Calculated properties

formula & space group & case & functional & remark & result & experiment \\
\hline
TaWSi & Fmmm, No. 69 & - & DFT-r2SCAN & - & total magnetic moment per atom 0.00 μB per atom & - \\
(COS)(CO$_{2}$)$_{7}$(013) slab & P2$_{1}$, No. 4 & - & r2SCAN+rVV10 & - & γ$_{surf}$ 0.13 J/m² & - \\
Nb$_{4}$AuC$_{3}$ & P6$_{3}$/mmc, No. 194 & - & DFT (LDA) & - & total magnetic moment per atom 0.00 μB per atom & - \\
CaSnTe$_{2}$(001) slab & P4/nmm, No. 129 & - & r2SCAN+rVV10 & - & VBM depth below vacuum 4.30 eV & - \\
BaAg$_{2}$GeS$_{4}$(100) slab & I222, No. 23 & - & r2SCAN+rVV10 & - & γ$_{surf}$ 0.48 J/m² & - \\
1:2 ordered perovskite barium nickel niobate & - & - & DFT-r2SCAN & - & total magnetic moment per atom 0.00 μB per atom & saturation moment per atom 0.1467 μB (polycrystal, in a saturating field, 1.4 K, high-field DC magnetization) \\
MnIrB$_{2}$ & Amm2, No. 38 & - & DFT-r2SCAN & - & density 11.67 g/cm^3; decomposition energy (negative if stable) 104 meV/atom; cohesive energy of the solid 5.94 eV/atom; density of states at the Fermi energy 0.34 per eV per atom & - \\
NaHf$_{2}$Ta$_{4}$Bi$_{2}$ & Amm2, No. 38 & - & DFT-r2SCAN & - & total magnetic moment per atom 0.00 μB per atom & - \\
Lu2HfSnS6 & Pmc21 & - & r2SCAN+rVV10 & - & density 6.11 g/cm^3; decomposition energy (negative if stable) 105 meV/atom; cohesive energy of the solid 5.49 eV/atom & - \\
La$_{7}$In$_{3}$O$_{2}$(001) slab & I4/mmm, No. 139 & - & DFT-r2SCAN & on (001) & r2SCAN activation energy for N$_{2}$ dissociation from the gas phase 0.00 eV & - \\
NaSrP & F$\bar{4}$3m, No. 216 & - & DFT-r2SCAN & - & density 2.70 g/cm^3; cohesive energy of the solid 3.06 eV/atom & - \\
Y2RuIr3 & R-3m & (10-17) surface & DFT-r2SCAN & - & γ$_{surf}$ 2.17 J/m² & - \\
Sb$_{4}$Te$_{3}$Se$_{6}$(0001) slab & P$\bar{3}$m1, No. 164 & - & r2SCAN+rVV10 & - & γ$_{surf}$ 0.14 J/m² & - \\
Rb$_{3}$Al$_{2}$AsSe$_{3}$ & Pnma, No. 62 & - & r2SCAN+rVV10 & - & modulus of rigidity 12 GPa; tensile modulus 30 GPa & - \\
La$_{2}$Ir(0001) slab & P$\bar{3}$m1, No. 164 & - & DFT-r2SCAN & - & γ$_{surf}$ 0.29 J/m² & - \\
In$_{31}$Bi$_{29}$O & Cm, No. 8 & - & r2SCAN+rVV10 & - & ΔE$_{f}$ -0.05 eV/atom & - \\